DFT results

[SevenNet-l3i5 (machine-learned potential)] ZrTi2N [Cmmm, No. 65]: bulk modulus B = 115 GPa
[HSE06] Ba3Mn2O8 [R-3m]: maximum site-projected spin moment = 1.620 Bohr magnetons
[MACE-MPA-0 (machine-learned potential)] Gd4O4SeS [C2/m]: cell volume per atom = 17.8 Å3/atom
[SevenNet-0 (machine-learned potential)] Zr4C2SbS [P-6m2, No. 187]: Hill shear modulus = 54.39 GPa, polycrystalline Young's modulus (Hill) = 143.1 GPa, second-order elastic constant C11 = 197.4 GPa, second-order elastic constant C12 = 88.91 GPa, second-order elastic constant C13 = 100.6 GPa, second-order elastic constant C33 = 187.1 GPa
[r2SCAN] Li2HgGeS2Se2 [C2]: mean bond length between the Li site and its 4 nearest neighbours = 2.467 Å
[PBEsol] CsKLi2ZrSe4 [P2, No. 3], -3% uniaxial strain along [100], other dimensions held: lowest ω_opt(Γ) (< 0 if imaginary) = 31.36 cm⁻¹, mean electronic dielectric constant ε_∞ = 4.349, mean long-wavelength refractive index = 2.085
[SOGGA] In2Al2N3As [Pm, No. 6], -1% biaxial strain in the (001) plane: cell volume per atom = 15.0 Å3/atom
[LDA (VWN)] TeO2 [Fdd2, No. 43]: theoretical E_g = 3.12 eV [experiment: TeO2 (amorphous): optical gap = 3.79 eV (bulk glass)]
[evGW@r2SCAN] ZnReO3 [R-3, No. 148], on the lattice of ZnMnO3 (remark: doubtful): theoretical minimum direct band gap = 0.469 eV
[HSE06] zinc-blende InSb [F-43m, No. 216], -1% uniaxial strain along [110]: strain energy E_s = 0.839 meV per atom
[optB88-vdW] Ta2PtPd [Cmmm, No. 65]: lowest ω_opt(Γ) (< 0 if imaginary) = 61.86 cm⁻¹
[PBEsol] Zr4C2SbTe [P-6m2, No. 187] (remark: doubtful: the average over energy may be far from the value at the Fermi level itself, and can even change the other way): density of states within about 0.2 eV of the Fermi energy = 0.384 states/eV per atom
[WC] VFeSb [P63/mmc, No. 194], +1.5% uniaxial strain along [1-100] (remark: doubtful): maximum site-projected spin moment = 0.000 Bohr magnetons, near-E_F spin polarization = 13.39 %
[PET-OMAD-S (machine-learned potential)] NiCu4 [I4/m, No. 87], +2.4% biaxial strain in the (001) plane: lowest ω_opt(Γ) (< 0 if imaginary) = 161.0 cm⁻¹
[HSE06] CdCuOS [P4/nmm] (remark: doubtful: it relaxed to a cell whose proportions differ from the given one's by over 8%; without LO-TO splitting): top zone-centre optical mode = 618 cm⁻¹
[SCAN] Ga3AlN3Sb [Cm, No. 8]: density of states within about 0.2 eV of the Fermi energy = 0.036 states/eV per atom
[HSE06] K5AuP2 [R-3m, No. 166]: theoretical E_g = 1.68 eV
[LDA] B1 CaO, +2% biaxial strain in the (110) plane, other dimensions held: theoretical minimum direct band gap = 3.846 eV [experiment: unstrained CaO (Fm-3m): smallest direct gap = 7.08 eV (assigned to Γ though others put the least direct gap at X, at an unstated temperature)]
[MACE-MPA-0 (machine-learned potential)] TiTaNbRu3 [P4mm, No. 99] (remark: without LO-TO splitting): top zone-centre optical mode = 267 cm⁻¹
[r2SCAN] CrFeIr2 [I-4m2, No. 119]: density of states within about 0.2 eV of the Fermi energy = 0.966 states/eV per atom, Fermi-surface average of v_F = 3.131 10⁵ m/s, near-E_F spin polarization = 28.81 %, maximum site-projected spin moment = 2.921 Bohr magnetons
[r2SCAN] ZrMo5C6 [P4/mmm, No. 123]: density of states within about 0.4 eV of the Fermi energy = 0.567 states/eV per atom
[r2SCAN] SrNiSO6 [P312, No. 149] (remark: without LO-TO splitting): top zone-centre optical mode = 778 cm⁻¹
[r2SCAN] InAl2PAs2 [I-4m2, No. 119]: a = 4.060 Å, c-axis lattice parameter = 17.25 Å, volumetric mass density = 4.082 g cm⁻³, ⟨d_NN⟩ = 2.458 Å, minimum first-shell distance around As = 2.453 Å, longest As–neighbour distance in the first coordination sphere = 2.604 Å
[r2SCAN] Ir [R-3m, No. 166]: electron-phonon resistivity at 300 K = 9.5 uOhm cm [experiment: Ir (fcc, Fm-3m): resistivity = 4.7 μΩ cm]